We ran PET-OMat-S (machine-learned potential) on Mn4P [Pm-3m] (remark: not the ground state) and found that its G<sub>Hill</sub> is 17.37 GPa, its VRH Young's modulus is 46.96 GPa, its elastic tensor component C<sub>11</sub> is 159.0 GPa, its elastic tensor component C<sub>12</sub> is -0.32 GPa, its elastic tensor component C<sub>44</sub> is 1.28 GPa and its VRH Poisson's ratio is 0.352.

We ran PBE+D3(BJ) on In<sub>3</sub>P<sub>2</sub>As [P3m1] and found that its G<sub>Hill</sub> is 29.17 GPa, its VRH Young's modulus is 75.46 GPa, its elastic tensor component C<sub>11</sub> is 106.3 GPa, its elastic tensor component C<sub>12</sub> is 41.89 GPa and its elastic tensor component C<sub>13</sub> is 34.19 GPa.

We ran PET-OMat-S (machine-learned potential) on Zr<sub>2</sub>Mo<sub>5</sub>CrN<sub>8</sub> [P2/m] and found that its G<sub>Hill</sub> is 171.2 GPa, its VRH Young's modulus is 427.7 GPa, its VRH Poisson's ratio is 0.249, its speed of sound (longitudinal, polycrystalline) is 7.887 km s⁻¹, its speed of sound (shear waves, polycrystal) is 4.560 km s⁻¹ and its Debye temperature derived from elastic moduli is 690.1 K.

When Hg3SSeTe [P3m1] is calculated with Stillinger-Weber (force field), the G<sub>Hill</sub> is 16.71 GPa, the VRH Young's modulus is 45.17 GPa, the elastic tensor component C<sub>11</sub> is 70.99 GPa, the elastic tensor component C<sub>12</sub> is 39.95 GPa, the elastic tensor component C<sub>13</sub> is 38.19 GPa and the elastic tensor component C<sub>33</sub> is 82.31 GPa.

When cubic BaCl<sub>2</sub> is calculated with LDA, the G<sub>Hill</sub> is 13.72 GPa, the VRH Young's modulus is 36.99 GPa, the VRH Poisson's ratio is 0.348, the speed of sound (longitudinal, polycrystalline) is 3.935 km s⁻¹ and the speed of sound (shear waves, polycrystal) is 1.901 km s⁻¹.

When Pb2Mg3As2O2 [I4/mmm] is calculated with WC, the G<sub>Hill</sub> is 42.51 GPa, the VRH Young's modulus is 105.2 GPa, the elastic tensor component C<sub>11</sub> is 138.2 GPa, the elastic tensor component C<sub>12</sub> is 63.90 GPa, the elastic tensor component C<sub>13</sub> is 36.03 GPa and the elastic tensor component C<sub>33</sub> is 82.26 GPa.

When SrCaNb<sub>2</sub>O<sub>6</sub> [P4/mmm] is calculated with SevenNet-0 (machine-learned potential), the G<sub>Hill</sub> is 62.39 GPa, the VRH Young's modulus is 167.6 GPa, the elastic tensor component C<sub>11</sub> is 331.6 GPa, the elastic tensor component C<sub>12</sub> is 101.3 GPa, the elastic tensor component C<sub>13</sub> is 101.3 GPa and the elastic tensor component C<sub>33</sub> is 336.1 GPa.

We ran r2SCAN on GaAlNP [Pmm2] and found that its G<sub>Hill</sub> is 74.81 GPa, its VRH Young's modulus is 187.7 GPa, its VRH Poisson's ratio is 0.255, its empirically predicted hardness H<sub>V</sub> is 11.30 GPa, its speed of sound (longitudinal, polycrystalline) is 7.644 km s⁻¹ and its speed of sound (shear waves, polycrystal) is 4.385 km s⁻¹.

When ScCu<sub>2</sub>InO<sub>4</sub> [C2/m] is calculated with MACE-MPA-0 (machine-learned potential), the G<sub>Hill</sub> is 34.56 GPa, the VRH Young's modulus is 94.48 GPa, the VRH Poisson's ratio is 0.367, the speed of sound (longitudinal, polycrystalline) is 5.574 km s⁻¹, the speed of sound (shear waves, polycrystal) is 2.554 km s⁻¹ and the Debye temperature derived from elastic moduli is 357.7 K.

When Ga<sub>6</sub>N<sub>5</sub>As [Cm] is calculated with PET-OMat-S (machine-learned potential), the G<sub>Hill</sub> is 75.09 GPa, the VRH Young's modulus is 188.7 GPa, the VRH Poisson's ratio is 0.256, the empirically predicted hardness H<sub>V</sub> is 11.34 GPa, the speed of sound (longitudinal, polycrystalline) is 6.264 km s⁻¹ and the speed of sound (shear waves, polycrystal) is 3.586 km s⁻¹.

We ran EAM (force field) on Fe<sub>4</sub>Ni [Fmmm] and found that its G<sub>Hill</sub> is 64.27 GPa, its VRH Young's modulus is 169.9 GPa, its VRH Poisson's ratio is 0.322, its speed of sound (longitudinal, polycrystalline) is 5.525 km s⁻¹, its speed of sound (shear waves, polycrystal) is 2.831 km s⁻¹ and its Debye temperature derived from elastic moduli is 416.1 K.

We ran MACE-MPA-0 (machine-learned potential) on Ta2WN3 [P3] and found that its G<sub>Hill</sub> is 74.00 GPa, its VRH Young's modulus is 204.6 GPa, its elastic tensor component C<sub>11</sub> is 411.7 GPa, its elastic tensor component C<sub>12</sub> is 293.2 GPa, its elastic tensor component C<sub>13</sub> is 203.4 GPa and its elastic tensor component C<sub>33</sub> is 398.3 GPa.

When Hg<sub>2</sub>STe [P3m1] is calculated with PBE, the G<sub>Hill</sub> is 11.33 GPa, the VRH Young's modulus is 30.98 GPa, the elastic tensor component C<sub>11</sub> is 53.42 GPa, the elastic tensor component C<sub>12</sub> is 33.11 GPa, the elastic tensor component C<sub>13</sub> is 26.73 GPa and the elastic tensor component C<sub>33</sub> is 70.34 GPa.

We ran MACE-MPA-0 (machine-learned potential) on CrFeP2 [P-3m1] and found that its G<sub>Hill</sub> is 60.73 GPa, its VRH Young's modulus is 160.2 GPa, its elastic tensor component C<sub>11</sub> is 146.4 GPa, its elastic tensor component C<sub>12</sub> is 117.5 GPa, its elastic tensor component C<sub>13</sub> is 156.5 GPa and its elastic tensor component C<sub>33</sub> is 342.9 GPa.

When Cd<sub>5</sub>MnSe<sub>2</sub>Te<sub>4</sub> [Cm] is calculated with MACE-MPA-0 (machine-learned potential), the G<sub>Hill</sub> is 13.14 GPa and the VRH Young's modulus is 35.28 GPa.

We ran PBEsol on rock-salt PbSe [Fm-3m] and found that its G<sub>Hill</sub> is 30.52 GPa, its VRH Young's modulus is 77.08 GPa, its elastic tensor component C<sub>11</sub> is 139.8 GPa, its elastic tensor component C<sub>12</sub> is 11.42 GPa, its elastic tensor component C<sub>44</sub> is 17.60 GPa and its VRH Poisson's ratio is 0.263. Experiment gives it a shear modulus of 25.4 GPa, a Young's modulus of 64.8 GPa, a C11 of 123.7 GPa (rock salt, 298 K), a C12 of 19 GPa (300 K), a C44 of 15.91 GPa (298 K) and a Poisson's ratio of 0.291 (isotropic average of measured elastic constants).